formula	space group	system	theory	remark	result	lab value
TcCoSi4	I4/mcm	-	r²SCAN	-	bulk elastic modulus 194 GPa	-
NbSe5	Cmcm	-	r²SCAN	-	enthalpy of formation -0.48 eV/atom	-
GaSn2Sb	I-42d	-	r2SCAN+rVV10	-	mean atomic volume 31.9 Å³/atom	-
BaCuTe2	P21/c	-	r²SCAN	-	enthalpy of formation -1.01 eV/atom	-
Li2Ti12O25	P1	(001) surface	r²SCAN	-	surface energy γ 0.69 J/m2	-
SrFe2OS2	Pmmn	temperature: 300	Boltzmann equation in the hybrid HSE06	without scattering by spins	average lattice thermal conductivity at room temperature from the Boltzmann transport equation (HSE06) 2.91 W m-1 K-1; κL along the lowest-κ direction at room temperature (HSE06, BTE) 2.28 W m-1 K-1; κph anisotropy ratio (max/min, 300 K, HSE06-BTE) 1.52	-
AgSe	C2/m	-	HSE06 with spin-orbit coupling	-	signed inversion gap at the HSE06 level (positive if normal, negative if inverted) 0.47 eV; bandgap calculated using HSE06 with SOC 0.00 eV; topological gap (HSE06) 0.00 eV	-
N-Nb2O5	-	-	G0W0@r2SCAN	-	onset energy of fast electron-initiated impact ionization (G0W0) 9.07 eV; one-shot GW band gap adopted for the impact-ionization rate calculation 3.46 eV; G0W0 onset energy for rapid impact ionization by hot holes 16.1 eV; G0W0 quasiparticle lifetime of electrons 15 eV above the conduction band minimum 1.41 fs	Nb2O5 (phase not stated): band gap 3.4 eV (approximate)
MgBe2P2	P-3m1	-	r2SCAN+rVV10, without spin-orbit coupling, averaged at 300 K, over all directions	-	⟨mh*⟩ 0.64 m_0	-
Sc2Si2O7	C2/m	temperature: 300	Boltzmann equation in PET-OMat, on a structure that the potential relaxed and DFT didn't	-	mean LTC at room temperature (phonon Boltzmann equation, machine-learned force field) 8.63 W m-1 K-1; BTE-calculated κ_latt in the direction of easiest heat flow at room temperature (ML interatomic potential) 9.77 W m-1 K-1; lowest principal lattice thermal conductivity (LTC) at room temperature from a phonon BTE calculation with a machine learning potential (MLP) 8.04 W m-1 K-1; anisotropy factor κ_lat(max)/κ_lat(min) at room temperature from the BTE with MLIP force constants 1.21; isotropic average of κl at room temperature in the absence of isotopic disorder (MLFF-based Boltzmann transport calculation) 8.65 W m-1 K-1; mean relative phonon linewidth at room temperature (BTE, machine-learning potential) 2.02 %	thermal conductivity 9.3 W/(m K) (polycrystal, 295 K, steady-state thermoreflectance)
Bi3Mo2AsO12	P1	-	r²SCAN	-	maximum directional lattice thermal conductivity at room temperature from the Boltzmann transport equation with r2SCAN 1.96 W m-1 K-1	-
LaPt4In	F-43m	-	r²SCAN	-	mean atomic volume 19.1 Å³/atom	-
CsRe3O6F10	P-1	-	r²SCAN	-	magnetic moment 0.00 μB/atom	-
PdAg2	C2/m	-	r²SCAN	-	r2SCAN resistivity of a square wire of width 8 nm at room temperature, including any spin-orbit correction 8.2 μΩ cm; r2SCAN Drude scattering time τ of electrons at room temperature, including any SOC correction 53.2 fs; electrical resistivity due to phonon scattering at 77 K in the Ziman approximation, using r2SCAN with any correction for spin-orbit interaction 0.35 μΩ cm; bare plasma frequency from the r2SCAN functional, after any correction for spin-orbit effects 6.73 eV; temperature coefficient of the phonon-limited resistivity at room temperature (r2SCAN, with any spin-orbit correction) 0.353 % per K; resistivity anisotropy ρ_max/ρ_min 1.11	-
cubic perovskite RbMgF3	Pm-3m	-	rev-vdW-DF2	-	enthalpy of formation -3.41 eV/atom	-
Sc4TiN5	I4/m	spin-orbit: if heavy	anisotropic Eliashberg theory in r2SCAN	-	anisotropic Eliashberg Tc (r2SCAN, with any spin-orbit correction) 0.3 K	-